Simulation summary

Calculations on ordered Sc0.8In0.2N (#71) with DFT-PBEsol (remark: without LO-TO splitting) yield a highest phonon wavenumber at q = 0 (without LO–TO splitting) of 622 cm-1.
Calculations on Al2ScYN4 (#25) (-1.5% axial strain in the [100] direction) with r2SCAN+rVV10 yield a direction-averaged hole mass mh (harmonic mean) of 0.432 m_0.
With PBEsol+D3(BJ), we obtain for rutile germanium dioxide (#136) (at 12 gigapascals) (remark: without LO-TO splitting) a highest phonon wavenumber at q = 0 (without LO–TO splitting) of 913 cm-1. In experiments on GeO2 (rutile-type, P42/mnm) at ambient pressure, the highest zone-centre phonon is 873 cm⁻¹ (300 K, micro-Raman spectroscopy).
Calculations on PtCo3Si4 (#146) (sheared by +3.6% between the [0001] and [1-100] axes) with DFT-PBEsol yield a density of states within about 0.2 eV of the Fermi energy of 0.433 states/eV per atom, a strain energy of 3.901 meV per atom and a stress in shear of 2.980 GPa.
Calculations on CuS2 (copper disulfide) (#58) with DFT (LDA) (remark: doubtful: it includes the strain energy of another functional's geometry) yield a total energy with respect to the Pa-3 structure of 0.61 meV per atom.
Calculations on SnSi3O8 (P3m1) with revPBE (remark: doubtful: it includes the strain energy of another functional's geometry) yield an E_form of -2.2 eV/atom.
Calculations on half-Heusler BiCoZr (-0.5% axial strain in the [001] direction) with MACE-MPA-0 (machine-learned potential) yield a lowest Γ-point phonon frequency excluding acoustic modes (imaginary reported as negative) of 182.0 cm-1.
With PET-OMAD-S (machine-learned potential), we obtain for B2 W0.5Mo0.5 (-3% axial strain in the [111] direction) a cell volume per atom of 15 Å³/atom.
With GLLB-SC, we obtain for ZrZnI6 (#146) (sheared by +4.5% between the [11-20] and [1-100] axes) (remark: doubtful) an electron effective mass m* of 0.71 m_0.
Calculations on HfV3N4 (P4/mmm) with SevenNet-l3i5 (machine-learned potential) yield an E_form of -1.2 eV/atom.
Calculations on W3Ta2 (#69) with DFT-PBEsol yield a calculated band gap of 0.0 eV.
Calculations on ordered Cd0.5Mg0.5Pt2 (#174) with PW91 yield a density of states within about 0.2 eV of the Fermi energy of 0.465 states/eV per atom.
Calculations on cubic aluminum antimonide ((001) plane strained biaxially by -1.5%) with r2SCAN+rVV10 yield a cell volume per atom of 29 Å³/atom. Experimentally, unstrained AlSb (F-43m) has a volume of 28.86 Å³/atom (diffraction).
With PBE+U, we obtain for Ni2K2Cs4O5 (#12) a maximum spin magnetic moment on a single atom of 1.600 μB.
Calculations on InSc4Y3N8 (#6) (at 3 gigapascals) with vdW-DF-C09 yield a calculated Eg^dir of 0.409 eV.
Calculations on W3VS4Se4 (#156) with DFT-PBE yield a calculated band gap of 0.0 eV.
Calculations on ordered Hf0.5Zr0.5N (#123) ((001) plane strained biaxially by +1%) with DFT-PBEsol yield a lattice parameter a of 3.232 angstrom, a c-axis length of 4.516 angstrom, a ρ of 10.48 g cm⁻³, a mean nearest-neighbour distance of 2.258 angstrom, a minimum distance from N to its nearest neighbors of 2.258 angstrom and a d_max from N to its first coordination shell of 2.285 angstrom.
With DFT-r2SCAN, we obtain for VPdSr3O6 (#167) a net spin moment of 0.0 Bohr magnetons per atom.
Calculations on Re2CsO6 (#227) with DFT-HSE06 yield a calculated band gap of 0.0 eV.
Calculations on Re2AlB2 (Cmmm) with DFT-PBEsol yield a Debye temperature from elastic constants of 482.1 K.
With HSE06@PBE, we obtain for ordered Sn0.4Si0.6 (#12) a calculated band gap of 0.7 eV.
Calculations on Pt3Al (#221) (cell parameters taken from MnPt3) with DFT-PBEsol yield a mean nearest-neighbour distance of 2.739 angstrom and an average of the 12 shortest interatomic distances from the Al site of 2.739 angstrom.
Calculations on ordered GeS0.25Se0.25Te0.5 (#6) with rVV10 yield a direction-averaged hole mass mh (harmonic mean) of 0.516 m_0.
With DFT-HSE06, we obtain for ordered KTa0.5Nb0.5O3 (#123) (+1.5% axial strain in the [100] direction) a calculated Eg^dir of 3.369 eV.
Calculations on Ge4ScBi3Te10 (#6) (biaxially strained by +1.5% in the (001) plane, cell otherwise fixed) with DFT-r2SCAN (remark: doubtful) yield a strain energy of 4.110 meV per atom.
Calculations on NiRhCo2P2 (#189) (+1% axial strain in the [0001] direction) with DFT-PBE yield a maximum spin magnetic moment on a single atom of 0.511 μB, a strain energy of 0.268 meV per atom and a uniaxial stress (+ tensile, − compressive) of 0.716 GPa.
Calculations on PbSiCSn (Cm) (at 1 GPa) with DFT-PBEsol yield a length of lattice vector b of 3.210 angstrom, a mean nearest-neighbour distance of 2.257 angstrom, a minimum distance from C to its nearest neighbors of 1.859 angstrom and a d_max from C to its first coordination shell of 1.891 angstrom.
With DFT-PBE, we obtain for zinc-blende ZnTe (remark: without LO-TO splitting) a highest phonon wavenumber at q = 0 (without LO–TO splitting) of 170 cm-1. In the lab, it shows a highest zone-centre phonon of 177 cm⁻¹ (zinc blende, single crystal, 300 K, off-resonance Raman).
With DFT-r2SCAN, we obtain for ordered Sn0.5Si1.5GeC (#8) ((001) plane strained biaxially by +0.5%) a d_max from Si to its first coordination shell of 2.120 angstrom and a lattice strain perpendicular to the (001) planes of -0.289 %.
Calculations on LiAlH4 (lithium aluminum hydride) (#88) (-1% axial strain in the [001] direction) with DFT-PBE yield a direction-averaged hole mass mh (harmonic mean) of 1.063 m_0.
With PBE+U, we obtain for FeNa4F7 (#216) a maximum spin magnetic moment on a single atom of 4.450 μB.
With DFT-PBE, we obtain for Ba-122 (Ba122) (remark: doubtful) a lattice parameter a of 3.973 angstrom, a c-axis length of 12.65 angstrom, a ρ of 6.636 g cm⁻³ and a mean nearest-neighbour distance of 2.547 angstrom. In the lab, it shows a = 3.96, c = 12.99 Å (tetragonal, 298 K).